Simulation summary

Calculations on TiVS2Se2 in P-3m1 with rVV10 yield an average volume per atom of 20.1 Å³ per atom. With HSE06, we obtain for LiScRhSb in F-43m an average volume per atom of 16.2 Å³ per atom. Calculations on CoTi2S4 in C2/m (at a pressure of 2 GPa) with GFN1-xTB (tight binding) (remark: doubtful: it relaxed to a cell whose proportions differ from the given one's by over 8%) yield an average volume per atom of 15.0 Å³ per atom. Calculations on LaPt2Zn2 in I4/mmm with N12 yield an average volume per atom of 19.1 Å³ per atom. Calculations on AgAl2Se4 in P-42m with rMS-RPBEl yield an average volume per atom of 26.2 Å³ per atom. With PBEsol, we obtain for ZrTiO4 in R-3m an average volume per atom of 10.0 Å³ per atom. With rev-vdW-DF2, we obtain for Sn3S3Se2Te in P3m1 an average volume per atom of 25.4 Å³ per atom. Calculations on Hf3Zr3CoBi2 in P-62m with LDA yield an average volume per atom of 20.6 Å³ per atom. Calculations on B5AlP5As in P3m1 with r2SCAN yield an average volume per atom of 13.3 Å³ per atom. With PBEsol, we obtain for MoNi7 in Fm-3m an average volume per atom of 11.0 Å³ per atom. With HSE06, we obtain for MnFePtCo in Imm2 (uniaxially strained by -2.4% along [100]) (remark: doubtful: it relaxed to a cell whose proportions differ from the given one's by over 8%) an average volume per atom of 14.0 Å³ per atom. With LDA, we obtain for ordered Cd0.25Zn0.75Te in I-42m an average volume per atom of 28.0 Å³ per atom. With PET-OMat-S (machine-learned potential), we obtain for Zr2VCo2Cu in P2_1/m an average volume per atom of 14.7 Å³ per atom. With SevenNet-0 (machine-learned potential), we obtain for HfZrW2C2N2 in C2/m an average volume per atom of 11.5 Å³ per atom. Calculations on Na2AsGeH in P2_1/m with r2SCAN+rVV10 yield an average volume per atom of 19.6 Å³ per atom. With HSE06+D3(BJ), we obtain for C7H8Se in P21 (at 0.5 GPa) an average volume per atom of 10.1 Å³ per atom. With PBEsol, we obtain for FeCoSi in Pnma (at a pressure of 10 GPa) an average volume per atom of 9.9 Å³ per atom. Calculations on SrV10O15 in Cmce (uniaxially strained by +2% along [010]) with PBEsol yield an average volume per atom of 9.8 Å³ per atom. In the lab, unstrained SrV10O15 (Cmce) shows a volume of 10.29 Å³/atom (diffraction). Calculations on NaZn2AlSe4 in Ama2 with PBEsol yield an average volume per atom of 24.4 Å³ per atom. Calculations on MoCo2Pt in I4/mmm (at a pressure of 5 GPa) with SevenNet-l3i5 (machine-learned potential) (remark: doubtful: it relaxed to a cell whose proportions differ from the given one's by over 8%) yield an average volume per atom of 12.8 Å³ per atom. With PET-OMAD-S (machine-learned potential), we obtain for Sn2TiO4 in P4_2/mbc (uniaxially strained by +3% along [110]) an average volume per atom of 15.4 Å³ per atom. With PBEsol, we obtain for Sr2Y2O5 in P4/mmm an average volume per atom of 16.6 Å³ per atom. Calculations on akimotoite (MgSiO3) in R-3 (+1.5% biaxial strain in the (11-20) plane) with r2SCAN yield an average volume per atom of 8.9 Å³ per atom. As measured, unstrained MgSiO3 (R-3) has a volume of 8.75 Å³/atom (diffraction). Calculations on Mg2AgBr5 in Cmcm with LDA yield an average volume per atom of 26.2 Å³ per atom. With SevenNet-l3i5+D3(BJ) (machine-learned potential), we obtain for CsGaSe2 in C2/c an average volume per atom of 34.2 Å³ per atom. Calculations on HfCu4Zn in F-43m with PBEsol yield an average volume per atom of 13.2 Å³ per atom. With HSE06, we obtain for IrSbP in P2_1/c ((001) biaxial strain, ε = +0.8%) an average volume per atom of 18.5 Å³ per atom. Calculations on Ba2Au3Al4As in P-4m2 with r2SCAN yield an average volume per atom of 22.7 Å³ per atom. Calculations on Y5Rh2O12 in C2/m (at 8 GPa) with PBEsol yield an average volume per atom of 12.3 Å³ per atom. Calculations on C16H6N4O4 in P2_1 (at a pressure of 4.5 GPa) with PET-OMAD-S+D3(BJ) (machine-learned potential) yield an average volume per atom of 8.7 Å³ per atom. Experimentally, C16H6N4O4 (P21) at ambient pressure has a volume of 10.83 Å³/atom (100 K, diffraction). Calculations on C8H14O4 in P1 ((010) biaxial strain, ε = +0.5%) with rVV10 yield an average volume per atom of 8.1 Å³ per atom. Measurements on unstrained C8H14O4 (P1) find a volume of 8.53 Å³/atom (296 K, diffraction). With PET-OMat-S (machine-learned potential), we obtain for TiCo2NiSi5 in P3m1 an average volume per atom of 13.5 Å³ per atom.